First-principles data

compound & space group & system & functional & remark & result & expt. \\
\hline
AlB$_2$N$_3$ & No. 187 & - & PBE+D3(BJ) & - & mean atomic volume 10.7 Å³/atom & - \\
CaMgH$_4$ & No. 11 & under biaxial strain of -2.25% in the (010) plane & DFT-PBE & - & mean atomic volume 10.4 Å³/atom & - \\
CoCu & R-3m & - & DFT-PBEsol & - & mean atomic volume 10.9 Å³/atom & - \\
InGaN$_2$ & No. 115 & - & SevenNet-l3i5+D3(BJ) (machine-learned potential) & - & lowest q = 0 optical phonon frequency ν$_{opt}$ (minus sign if imaginary) 147.0 cm-1 & - \\
Li8S3O & Pm-3m & +2.25% biaxial strain in the (001) plane & DFT-PBEsol & - & mean atomic volume 13.8 Å³/atom & - \\
K$_2$CrTa$_5$O$_{15}$ & No. 65 & - & PBE+U & - & a 10.27 Å; b-axis length 15.43 Å; unit-cell edge length c 3.883 Å & - \\
TiSn2Si3O12 & P2 & +1% biaxial strain in the (100) plane & DFT-PBEsol & - & elastic strain energy 0.454 meV/atom; avg. in-plane stress (+ = tension) 0.470 GPa & - \\
MgLiBi & No. 216 & - & SevenNet-0 (machine-learned potential) & - & E$_f$ -0.24 eV/atom & - \\
Cd$_4$GeS$_6$ & No. 9 & - & DFT-PBEsol & - & mean atomic volume 23.0 Å³/atom & volume 23.09 Å³/atom (diffraction) \\
luberoite (Pt$_5$Se$_4$) & - & - & GFN1-xTB (tight binding) & - & mean atomic volume 19.6 Å³/atom & volume 18.35 Å³/atom (diffraction) \\
SrTiO$_3$ & No. 194 & under biaxial strain of +3.6% in the (0001) plane & DFT-PBEsol & doubtful & elastic strain energy 28.70 meV/atom & - \\
WFe & No. 65 & - & DFT-PBEsol & - & density 14.84 g/cm3; mean distance to the closest neighbouring atom 2.579 Å; a 3.136 Å; b-axis length 4.178 Å; unit-cell edge length c 4.096 Å; mean distance d$_{avg}$ of the 14 nearest atoms from the W site 2.767 Å & - \\
YAlO$_3$ & No. 155 & - & DFT-r2SCAN & - & m$_e$* 0.56 m_0 & - \\
Sr2CoAu2O6 & I4/mmm & - & PBE+U & - & mean atomic volume 13.8 Å³/atom & - \\
CaMg$_4$Sc & No. 187 & - & MACE-MPA-0 (machine-learned potential) & - & bulk elastic modulus 36 GPa & - \\
W$_3$MoN$_4$ & No. 156 & - & PET-OMat-S (machine-learned potential) & without LO-TO splitting & top zone-centre optical mode 709 cm-1 & - \\